DFT results

formula & symmetry & system & theory & remark & result & measured \\
\hline
ordered BeTe$_{0.25}$Se$_{0.75}$ & I-42m, No. 121 & (102)-oriented surface & r2SCAN+rVV10 & - & surface energy σ 0.64 J/m^2 & - \\
zinc-blende GaAs & F-43m & - & r2SCAN+rVV10 & - & average volume per atom 22.5 A^3/atom & volume 22.59 Å³/atom (diffraction) \\
BaS2 & C2/c & - & r²SCAN & - & shear modulus 14 GPa; E 38 GPa & - \\
CaInSe$_{2}$ & Fd-3m, No. 227 & - & r2SCAN+rVV10 & - & theoretical electronic band gap 0.00 eV & - \\
RuInGa$_{2}$ & Pmn2$_{1}$, No. 31 & - & r2SCAN+rVV10 & - & crystallographic density D$_{x}$ 7.77 g cm⁻³; decomposition energy ΔE$_{d}$ (compound minus competing phases) 21 meV atom⁻¹; cohesive energy E$_{c}$ 4.17 eV per atom & - \\
KInP & C2/m, No. 12 & - & ensemble Monte Carlo (on r2SCAN's valleys corrected by HSE06) & with couplings borrowed from higher states & (v$_{peak}$ − v$_{d}$(2E_peak))/v$_{peak}$ for electrons 17 %; electron peak velocity v$_{peak}$ 1.10 10⁷ cm/s; E-field to attain 90% of max. electron velocity 62 kV/cm; MC-simulated electron mobility μ$_{n}$ along the applied field 230 cm² V⁻¹ s⁻¹; mean electron energy ⟨E⟩ (F = 100 kV/cm) 0.227 eV; mean electron velocity over the first 50 nm of travel (E = 100 kV/cm) 1.35 10⁷ cm/s & - \\
AlIr$_{3}$S$_{6}$ & R3, No. 146 & temperature: 300 & Boltzmann equation in PET-MAD, on a structure that the potential relaxed and DFT didn't & - & wave-like tunneling fraction of κ$_{L}$ at room temperature from the Boltzmann transport equation with a machine learning potential 0.69 %; proportion of heat-carrying phonon scattering due to 4-phonon interactions at room temperature (Peierls-Boltzmann equation, machine-learning force field) 1.9 %; MLIP-BTE mean free path Λ$_{50}$ at 50% thermal conductivity accumulation at room temperature 129.8 nm; 300 K lattice thermal conductivity (LTC) along a from the Peierls–Boltzmann equation using a machine-learned potential 15.44 W m-1 K-1; lattice thermal conductivity along the b axis at room temperature from the Boltzmann transport equation with a machine-learning potential 15.44 W m-1 K-1; c-axis κ$_{lat}$ at room temperature from Boltzmann transport with a machine-learned force field 13.99 W m-1 K-1 & - \\
Cr(IO$_{3}$)(SeO$_{3}$) & P3, No. 143 & - & r2SCAN+U & - & crystallographic density D$_{x}$ 4.73 g cm⁻³; decomposition energy ΔE$_{d}$ (compound minus competing phases) -9 meV atom⁻¹ & - \\
Cs$_{7}$Cu$_{7}$O$_{12}$(O$_{2}$)$_{2}$ & Cmcm, No. 63 & - & r2SCAN+U & - & formation energy -1.01 eV per atom & - \\
LiCuTe & F-43m, No. 216 & - & r²SCAN & - & bulk modulus B$_{0}$ 58 GPa & - \\
molybdenum dioxydifluoride (MoO$_{2}$F$_{2}$) & R3c, No. 161 & (11-20)-oriented surface & r²SCAN & - & surface energy σ 0.19 J/m^2 & - \\
Nb$_{7}$Bi & Im-3m, No. 229 & spin-orbit: if heavy & derived from Eliashberg theory (on r2SCAN's linear response, with PBEsol's spin-orbit correction) & - & defect-free depairing current density j$_{dp}$ 11 MA/cm² & - \\
indium(II) sulfide (InS) & Pnnm, No. 58 & temperature: 300 & Boltzmann equation in PET-MAD, on a structure that the potential relaxed and DFT didn't & - & wave-like tunneling fraction of κ$_{L}$ at room temperature from the Boltzmann transport equation with a machine learning potential 0.91 %; proportion of heat-carrying phonon scattering due to 4-phonon interactions at room temperature (Peierls-Boltzmann equation, machine-learning force field) 5.4 %; MLIP-BTE mean free path Λ$_{50}$ at 50% thermal conductivity accumulation at room temperature 82.2 nm; 300 K lattice thermal conductivity (LTC) along a from the Peierls–Boltzmann equation using a machine-learned potential 3.55 W m-1 K-1; lattice thermal conductivity along the b axis at room temperature from the Boltzmann transport equation with a machine-learning potential 7.09 W m-1 K-1; c-axis κ$_{lat}$ at room temperature from Boltzmann transport with a machine-learned force field 10.44 W m-1 K-1 & - \\
Tb$_{2}$Hf$_{2}$O$_{7}$ & Fd-3m, No. 227 & (211)-oriented surface & r²SCAN & - & surface energy σ 1.88 J/m^2 & - \\
CdGa$_{2}$SiP$_{4}$ & I-4, No. 82 & - & r²SCAN & - & shear modulus 49 GPa; E 123 GPa & - \\
Zn$_{2}$AuGaTe$_{4}$ & I-42m, No. 121 & temperature: 600, bands: hse06, carriers: holes, doping: 19 & AMSET without the carriers' screening of phonons (r2SCAN's bands fitted to HSE06's, with spin-orbit coupling) & - & AMSET thermopower at 600 K for 10¹⁹ cm⁻³ hole doping 350 μV K⁻¹; p-type PF_max (AMSET, 600 K) 19.6 μW/(cm K²); AMSET best-axis power factor S²σ at optimal hole doping at 600 K 20.1 μW/(cm K²); p-type power factor anisotropy at 600 K (AMSET, best-axis peak over worst-axis value at the same doping) 1.1; ZT_max (p-type, T = 600 K, κ$_{ph}$ assumed) 0.73 & - \\
Ni$_{2}$CrWO$_{8}$ & Pmma, No. 51 & - & r²SCAN & - & bulk modulus B$_{0}$ 80 GPa & - \\
orthorhombic zinc tin nitride & Pna2$_{1}$, No. 33 & - & r2SCAN+rVV10 & - & crystallographic density D$_{x}$ 6.58 g cm⁻³; decomposition energy ΔE$_{d}$ (compound minus competing phases) -104 meV atom⁻¹; cohesive energy E$_{c}$ 3.81 eV per atom & - \\
Cd4BeSe5 & I-4 & - & Boltzmann equation in r2SCAN+rVV10 & - & r2SCAN BTE coherent share of κ$_{lat}$ at room temperature 2.60 %; max-to-min anisotropy ratio of the phonon thermal conductivity at room temperature from r²SCAN BTE calculations 1.24; 300 K lattice thermal conductivity (LTC) in the lowest-κ direction from r2SCAN Boltzmann transport calculations 3.33 W m-1 K-1; mean fractional phonon linewidth at room temperature from r²SCAN Boltzmann transport calculations 1.44 %; isotropic average of the lattice thermal conductivity tensor at room temperature (Boltzmann transport, r2SCAN meta-GGA) 3.87 W m-1 K-1 & - \\
Ga$_{5}$Al$_{5}$BiSb$_{7}$As$_{2}$ & P1, No. 1 & - & r2SCAN, on the structure from r2SCAN & - & electronic contribution to the dielectric constant (r2SCAN) 12.53 & - \\
Ba$_{4}$Ca$_{2}$NdAgHf$_{8}$O$_{24}$ & Pm, No. 6 & temperature: 300 & r²SCAN & - & maximum directional lattice thermal conductivity at room temperature from the Boltzmann transport equation with r2SCAN 2.04 W m-1 K-1; isotropic average of the lattice thermal conductivity tensor at room temperature without isotopic disorder (phonon Boltzmann equation, r2SCAN meta-GGA) 1.94 W m-1 K-1; fractional four-phonon contribution to the inverse lifetime of heat-carrying phonons at room temperature from Boltzmann transport theory at the r2SCAN level 14.9 %; MFP below which phonons contribute 50% of κ$_{lat}$ at room temperature (r²SCAN, BTE) 8.5 nm; r2SCAN phonon thermal conductivity in the a direction at room temperature from Boltzmann transport theory 2.00 W m-1 K-1; r2SCAN lattice thermal conductivity κ$_{L}$ in the b direction at room temperature from the phonon Boltzmann equation 1.80 W m-1 K-1 & - \\
Ca$_{2}$CrRe$_{2}$O$_{12}$ & Pba2, No. 32 & - & r²SCAN & - & crystallographic density D$_{x}$ 4.07 g cm⁻³; decomposition energy ΔE$_{d}$ (compound minus competing phases) 33 meV atom⁻¹; cohesive energy E$_{c}$ 5.60 eV per atom & - \\
WNiB$_{2}$ & Pnma, No. 62 & - & r²SCAN & - & formation energy -0.34 eV per atom & - \\
TlBi$_{3}$ & R-3m, No. 166 & - & r2SCAN+rVV10 & - & crystallographic density D$_{x}$ 10.52 g cm⁻³; decomposition energy ΔE$_{d}$ (compound minus competing phases) 112 meV atom⁻¹; cohesive energy E$_{c}$ 2.40 eV per atom; DOS(E$_{F}$) 0.64 per eV per atom & - \\